DFT results

compound; space group; case; method; remark; result; experimental value
ordered Mg0.25Cd0.25Zn0.5O; Amm2; -; PBEsol+D3; -; bulk modulus B_0 125 GPa; -
Ga2AlN3; Immm; -1% uniaxial strain along [001]; DFT-PBEsol; -; "m_h* (harmonic average over directions) 0.575 m_0; E_strain 1.405 meV atom⁻¹; σ (uniaxial, tension positive) -4.489 GPa"; -
Pb2SnTiO6; P4/mmm; -; DFT-HSE06; -; theoretical bandgap 3.5 eV; -
AgSbNCl; R3m; -; DFT-PBE; -; m_h* (harmonic average over directions) 0.622 m_0; -
Be (beryllium); P6_3/mmc; +0.8% biaxial strain in the (0001) plane; PET-OMAD-S (machine-learned potential); -; volume per atom 8 Å^3/atom; unstrained Be (P63/mmc): volume = 8.11 Å³/atom (diffraction)
ordered W0.5Mo0.5O3; Pmm2; +1% biaxial strain in the (010) plane; HSE06@PBE; -; theoretical bandgap 1.8 eV; -
Pd3Ni3In2Sb2; Pmm2; -; DFT-PBEsol; -; ΔH_f -0.2 eV atom⁻¹; -
Ba2TiPbO6; Amm2; -; MACE-MPA-0+D3(BJ) (machine-learned potential); without LO-TO splitting; highest-frequency Γ mode without LO–TO splitting 672 1/cm; -